DFT results

Calculations on HLi in Fm-3m (with r2SCAN cell and atomic positions) with TASK yield a calculated smallest direct band-gap energy Eg,dir of 5.40 eV.

Calculations on brown phase BaCuNd2O5 with r2SCAN yield an average volume per atom of 15 A^3/atom. As measured, BaCuNd2O5 (P4/mbm) has a volume of 14.52 Å³/atom (diffraction).

With RPBE, we obtain for B6ClK3O10 in R3m an average volume per atom of 14 A^3/atom. Experimentally, it has a volume of 12.91 Å³/atom (293 K, diffraction).

Calculations on Hg3Te4Tl2 in C2/c with OFR2 yield an average volume per atom of 32 A^3/atom. In experiments on it, the volume is 31.42 Å³/atom (293 K, diffraction).

With vdW-DF2, we obtain for Cs2Hg6S7 in P42nm a lattice parameter a of 14.735 angstrom and a cell length c of 4.368 angstrom. Experiment gives it a = 13.958, c = 4.159 Å (tetragonal).

With PBE, we obtain for hauerite (MnS2) in Pa-3 a ΔEf of -0.3 eV atom⁻¹. Measurements on MnS2 (Pa-3) find a formation enthalpy of -225.71 kJ/mol (298 K).

With revPBE, we obtain for BaSm2ZnO5 in Pnma a lattice parameter a of 12.738 angstrom, a b-axis length of 5.887 angstrom and a cell length c of 7.340 angstrom. In the lab, it shows a = 12.592, b = 5.815, c = 7.207 Å (diffraction, on the paper's own axes).

With r2SCAN+rVV10, we obtain for B9BaLiO15 in R-3c an average volume per atom of 11 A^3/atom. As measured, it has a volume of 11.37 Å³/atom (293 K, diffraction).

With PET-OMATPES (a learned potential that was trained on r2SCAN), at its own relaxed structure and not DFT's, we obtain for beta′-AlNi2Ti a ΔEf of -0.6 eV atom⁻¹.

Calculations on NaCl-type AsPr with HSE06 (remark: 4f levels left out) yield a calculated Eg of 0.0 eV.

Calculations on orthorhombic BaBr2 in Pnma with HSE06 yield a calculated smallest direct band-gap energy Eg,dir of 5.53 eV.

Calculations on α-Cl9Cs3Sb2 in P321 (structure from r2SCAN with the rVV10 vdW correction) with B3LYP yield a calculated Eg of 3.4 eV. Experimentally, it has an optical gap of 2.96 eV (powder, diffuse reflectance).

With RPBE, we obtain for CoBr2 in P-3m1 (remark: from a calculation that gave no moduli) an elastic stiffness coefficient c11 of 42.1 GPa, an elastic stiffness coefficient c12 of 15.3 GPa, an elastic stiffness coefficient c13 of 0.6 GPa, an elastic stiffness coefficient c33 of 1.6 GPa, an elastic stiffness coefficient c44 of 0.0 GPa and an elastic stiffness coefficient c66 of 13.4 GPa.

With revPBE+D3, we obtain for I4SeTl6 in P4/mnc a calculated Eg of 1.5 eV. Experimentally, it has a band gap of 1.86 eV.

With BLYP, we obtain for CCr2Ge MAX phase in P63/mmc (remark: in its own antiferromagnetic order) a net magnetization of 0.0 μB/atom.

Calculations on YNiC2 in Amm2 with B3LYP yield a Debye temperature θD of 582 K. Measurements on YNiC2 (Cm) find a Debye temperature of 620 K (polycrystal, calorimetric, relaxation calorimetry).

Calculations on Cr3Si in Pm-3n with LAK yield a G (polycrystalline average) of 123 GPa, an E (polycrystalline average) of 264 GPa, an isotropic Poisson's ratio of 0.0783, an elastic stiffness coefficient c11 of 273 GPa, an elastic stiffness coefficient c12 of 20.4 GPa and an elastic stiffness coefficient c13 of 20.4 GPa. As measured, it has a shear modulus of 137 GPa, a Young's modulus of 351 GPa, a Poisson's ratio of 0.286, a C11 of 415.5 GPa (single crystal, ultrasonic wave speeds) and a C12 of 98.7 GPa.

With HSEsol, we obtain for I2Mo in Cmce a m_spin(Mo) of 0.00 Bohr magnetons.

With PBE0, we obtain for CdCuO6Se2 in P21/c (remark: in its own antiferromagnetic order) a net magnetization of 0.0 μB/atom.

With vdW-DF-cx, we obtain for GaZr2 in I4/mcm a net magnetization of 0.0 μB/atom.

With revPBE+D3, we obtain for BaNd2O5Zn in I4/mcm a static dielectric constant of 27. Experiment gives it a static permittivity of 22.6 (ceramic, at 8.9 GHz).

Calculations on β-GaS with r2SCANh (remark: of the electrons alone, at long wavelengths) yield an optical index n of 2.31 and a birefringence of 0.389. In the lab, GaS (P63/mmc) shows a refractive index of 2.715 (at 633 nm).

With B3LYP, we obtain for H3O6RbSe2 in P212121 (with r2SCAN cell and atomic positions) a calculated Eg of 6.0 eV. As measured, it has an optical gap of 4.84 eV (single crystal, 293 K, optical absorption edge).

Calculations on PbBi2S4 in Pnma with revPBE+D3 yield a ΔEf of -0.5 eV atom⁻¹.

Calculations on TiAl3-type Pd3Ta with r2SCAN+D3 yield a net magnetization of 0.0 μB/atom.

Calculations on ilmenite NiTiO3 in R-3 with LDA (remark: without LO-TO splitting) yield a maximum zone-center phonon frequency (no LO-TO splitting) of 659 cm^-1. When NiTiO3 (R-3) is measured, the highest zone-centre phonon is 705 cm⁻¹ (powder, Raman spectroscopy).

With r2SCAN+D4, we obtain for Ga4Mn in Im-3m an average volume per atom of 17 A^3/atom.

Calculations on YAlO3 in Pnma with HSE06+D3 yield a G (polycrystalline average) of 133 GPa, an E (polycrystalline average) of 332 GPa, an isotropic Poisson's ratio of 0.249, an elastic stiffness coefficient c11 of 332 GPa, an elastic stiffness coefficient c12 of 141 GPa and an elastic stiffness coefficient c13 of 141 GPa.

Calculations on Nb in Im-3m with RPBE yield an average volume per atom of 18 A^3/atom. Measurements on Nb (Im-3m) find a volume of 17.98 Å³/atom (diffraction).

With PBEsol, we obtain for NaSi3BO8 in P-1 an average volume per atom of 11 A^3/atom. Measurements on it find a volume of 11.33 Å³/atom (diffraction).

Calculations on Tl2TeI6 in P21/c with PBE+D3 yield an average volume per atom of 40 A^3/atom. When Tl2TeI6 (P21/c) is measured, the volume is 40.12 Å³/atom (diffraction).

Calculations on hP12-B2W in P63/mmc with revPBE yield an average volume per atom of 9 A^3/atom. In the lab, it shows a volume of 8.91 Å³/atom (diffraction).